Computed values

Within r²SCAN+rVV10, AgGaSn₂Bi₄ (space group Cm) is found to have a ρ of 8.44 g/cm3, a decomposition energy (negative if stable) of 22 meV per atom, a cohesive energy Ec of 2.90 eV/atom and a N(EF) of 0.13 per eV per atom.

Within r²SCAN, ZrCoPd₂ (space group P3m1) (remark: the magnetic order is undecided) is found to have a largest site-resolved magnetic moment of 1.47 μB, a μ0M of 0.18 T, a magnitude of the spin polarization at the Fermi level of 48 % and an energy gain of the FM state over the most stable alternative spin configuration of 0.0 meV per magnetic atom.

Co₂FeOsO₆ (space group R3) was studied in r²SCAN+U, where its G-modulus equals 78 GPa and its Young's modulus (Y) equals 208 GPa.

Within r²SCAN, SiNI (space group Pca2₁) is found to have an E_f of -0.83 eV/atom.

MnHf3Te4 (space group P-3m1) was studied in r²SCAN+rVV10 (remark: the magnetic order is undecided), where its largest site-resolved magnetic moment equals 4.09 μB, its μ0M equals 0.00 T, its magnitude of the spin polarization at the Fermi level equals 0.00 % and its energy gain of the FM state over the most stable alternative spin configuration equals 0.0 meV per magnetic atom.

TaMn₂Fe₆ (space group Cmc2₁) was studied in r²SCAN, where its calculated VBM–CBM gap equals 0.00 eV.

Y3MgSn2 (space group Pmn21) was studied in r²SCAN, where its magnetic moment equals 0.35 μB/atom.

Within r²SCAN, the (110) surface of MnCoAs (space group F-43m) is found to have a surface formation energy of 1.57 J m-2.

Ca₉SiSb₂N₂ (space group P-3m1) (wavelength: 589) was studied in HSE06, where its index of refraction at λ = 589 nm (HSE06) equals 3.39 and its birefringence at 589 nm from the HSE06 band structure equals 0.120.

ScTaO₃S (space group Cm) was studied in r²SCAN+rVV10, where its calculated VBM–CBM gap equals 2.47 eV.

Within r²SCAN, Mo₄RhB₄ (space group C2/m) is found to have a cell volume per atom of 10.8 Å^3/atom.

Within r²SCAN, Zn₆Fe₁₀S₂₁ (space group P1) is found to have a bulk modulus K of 36 GPa.

ZrTiCr2Ge2 (space group Pmn21) was studied in PBEsol+DMFT at 600 K with a fixed double counting, paramagnetic, where its paramagnetic DMFT band gap equals 0.0 eV, its mass enhancement m*/m from DFT+DMFT equals 2.60, its electronic specific heat coefficient γ per formula unit from dynamical mean-field theory equals 48.8 mJ/(mol K²), its instantaneous local moment (DFT+DMFT) equals 2.66 μB and its DMFT persistent local moment equals 1.66 μB.

CaMnHf₂Se₆ (space group Fdd2) was studied in r²SCAN, where its calculated VBM–CBM gap equals 1.32 eV.

Within r²SCAN, manganese(II) carbodiimide (MnCN₂) (space group R-3m) is found to have a largest site-resolved magnetic moment of 4.19 μB, a μ0M of 0.00 T and an energy gain of the FM state over the most stable alternative spin configuration of -65 meV per magnetic atom.

CrAuAl₂ (space group P-3m1) was studied in r²SCAN (remark: the magnetic order is undecided), where its magnetic moment equals 0.00 μB/atom.

Within r²SCAN+U, ZnNi2GeO5 (space group Imma) is found to have an E_f of -1.60 eV/atom.

CuGa₃O₅ (space group Pnma) was studied in r²SCAN, where its ρ equals 6.00 g/cm3, its decomposition energy (negative if stable) equals 39 meV per atom and its cohesive energy Ec equals 4.75 eV/atom.

delafossite copper(I) ferrite was studied in r²SCAN+U+rVV10, where its largest site-resolved magnetic moment equals 3.98 μB, its μ0M equals 0.00 T and its energy gain of the FM state over the most stable alternative spin configuration equals -10 meV per magnetic atom. As measured, CuFeO2 (R-3m) has an ordered moment of 4.4 μB (for Fe, by neutron diffraction) and a saturation moment per atom of 1.25 μB (delafossite, rhombohedral, powder, in a saturating field, 8 K, pulsed-field magnetization).

Within r²SCAN+U, Fe₂RuO₆ (space group Pbcn) is found to have a largest site-resolved magnetic moment of 3.86 μB, a μ0M of 0.00 T, a magnitude of the spin polarization at the Fermi level of 0.00 % and an energy gain of the FM state over the most stable alternative spin configuration of -237 meV per magnetic atom.

Within HSE06, NaAgFe2S4 (space group Pc) is found to have a magnetic moment of 0.00 μB/atom.

CoAlB (space group Pmmn) was studied in r²SCAN, where its cell volume per atom equals 9.5 Å^3/atom.

Within r²SCAN, Nb₄Si₃ (space group C2/c) is found to have an E_f of -0.66 eV/atom.

HfInBiSe (space group Cm) was studied in r²SCAN+rVV10, where its largest site-resolved magnetic moment equals 0.12 μB, its μ0M equals 0.01 T and its magnitude of the spin polarization at the Fermi level equals 1 %.